First-principles data

According to DFT-PBE, the hafnium tantalum niobium oxide HfTa2NbO8 (space group Imm2, No. 44) (-3% [010] uniaxial strain) has a density of states N(E) averaged over approximately E_F ± 0.4 eV of 0.389 states/eV per atom, a strain energy of 12.78 meV per atom and a uniaxial tensile stress (negative in compression) of -10.59 GPa.

According to r2SCAN+D3(BJ), Al2TeSe (space group P3m1, No. 156) has a calculated band gap of 1.33 eV.

Experiment gives unstrained Ag3BO3 (R32) a volume of 13.59 Å³/atom (diffraction). According to DFT (LDA), Ag3BO3 (space group R32, No. 155) (-1.2% [0001] uniaxial strain) has a mean atomic volume of 12.4 Å³ per atom.

According to r2SCAN+rVV10, Ir4SiGe3 (space group Cm, No. 8) has a density of states N(E) averaged over approximately E_F ± 0.2 eV of 0.256 states/eV per atom.

According to PET-OMat-S (machine-learned potential), Hf2SeTe3 (space group P3m1, No. 156) (remark: doubtful: it includes the strain energy of another functional's geometry) has an enthalpy of formation of -0.79 eV atom⁻¹.

According to DFT-r2SCAN, LiBPbO4 (space group I-4, No. 82) has a crystallographic density D_x of 5.884 g/cm3, a mean NN distance of 1.628 Å, a unit-cell edge length a of 4.813 Å, a cell parameter along the c axis of 7.040 Å and a mean bond length between the Pb site and its 4 nearest neighbours of 2.088 Å.

At the DFT-HSE06 level, W2S3Se (space group P3m1, No. 156) shows a calculated direct band gap of 1.985 eV.

According to DFT-PBE, Al4PAs3 (space group Amm2, No. 38) has a bulk modulus B_0 of 71 GPa.

At the DFT-r2SCAN level, Hf8C3N3 (space group Cm) (Cm order with 67% unlike pairs) shows a calculated band gap of 0.00 eV.

At the r2SCAN+rVV10 level, the titanium molybdenum niobium sulfide TiMo2NbS8 (space group P3m1, No. 156) (-3% [1-100] uniaxial strain) shows a density of states N(E) averaged over approximately E_F ± 0.4 eV of 0.262 states/eV per atom.

At the DFT-PBEsol level, the scandium gallium nitride Sc2GaN3 (space group P6_3/mmc, No. 194) shows a mean atomic volume of 12.4 Å³ per atom.

According to DFT-r2SCAN, Ba2ZrTiO6 (space group I4mm) (on the lattice of Pb2ZrTiO6) has a mean NN distance of 2.159 Å and a mean bond length between the Ba site and its 8 nearest neighbours of 2.861 Å.

As measured, CrTe (B8_1 (NiAs type), P63/mmc) has a band gap of 0 eV (metallic, no gap). At the DFT-PBE level, CrTe (space group Fm-3m) shows a calculated band gap of 0.00 eV.

At the DFT-PBE level, an ultrathin sheet of Sb2SeTe2 shows a unit-cell edge length a of 4.231 Å, a mean NN distance of 3.008 Å, a thickness d from the bottommost to the topmost atom of 7.098 Å, a shortest bond length from Te to its first coordination sphere of 3.001 Å and a longest center-to-vertex distance in the Te coordination polyhedron of 3.001 Å.

At the DFT-PBEsol level, NbGeC2 (space group P3m1, No. 156) shows a calculated band gap of 0.00 eV.

According to DFT-PBEsol, CoNi2Si6 (space group P-3m1) has a unit-cell edge length a of 3.783 Å, a cell parameter along the c axis of 9.240 Å, a crystallographic density D_x of 5.000 g/cm3, a mean NN distance of 2.292 Å, a shortest bond length from Co to its first coordination sphere of 2.264 Å and a longest center-to-vertex distance in the Co coordination polyhedron of 2.301 Å.

At the DFT-PBEsol level, the barium lead hafnium oxide BaPbHf2O6 (space group Pmm2, No. 25) shows a mean atomic volume of 14.2 Å³ per atom.

At the DFT-r2SCAN level, AlB2-type ThAl2 (-1.2% [0001] uniaxial strain) shows an average transverse strain of 0.307 %.

As measured, P3N5 (Imm2) has a = 2.613 Å (powder XRD, on the paper's own axes). As measured, unstrained P3N5 (γ, Imm2) has a density of 3.65 g/cm³. According to DFT-PBEsol, gamma-P3N5 (space group Imm2, No. 44) (-1.2% [001] uniaxial strain) has a unit-cell edge length a of 2.619 Å, a lattice parameter b of 12.93 Å, a cell parameter along the c axis of 4.357 Å, a crystallographic density D_x of 3.667 g/cm3, a mean NN distance of 1.665 Å and a shortest bond length from N to its first coordination sphere of 1.582 Å.

At the r2SCAN+rVV10 level, an ultrathin sheet of VOCl (in-plane ε_xx = ε_yy = -2%) shows a maximum local spin moment of 1.873 μB.

At the HSE06@PBE level, α-SeBr shows a calculated band gap of 1.57 eV.

Experimentally, Ga2O3 (C2/m) has a volume of 10.44 Å³/atom (273 K, diffraction). At the CHGNet 0.3.0 (machine-learned potential) level, the gallium oxide Ga2O3 (space group Ia-3, No. 206) shows a mean atomic volume of 10.4 Å³ per atom.

At the PET-OMat-S (machine-learned potential) level, ilmenite-type NaNbO3 (space group R-3) (+1% uniaxial strain along [11-20]) shows a strain energy of 0.550 meV per atom and a uniaxial tensile stress (negative in compression) of 1.336 GPa.

At the GFN1-xTB (tight binding) level, GeSi9 (space group I-4m2, No. 119) (+1.6% strain along [100], no Poisson relaxation) shows a calculated band gap of 0.40 eV.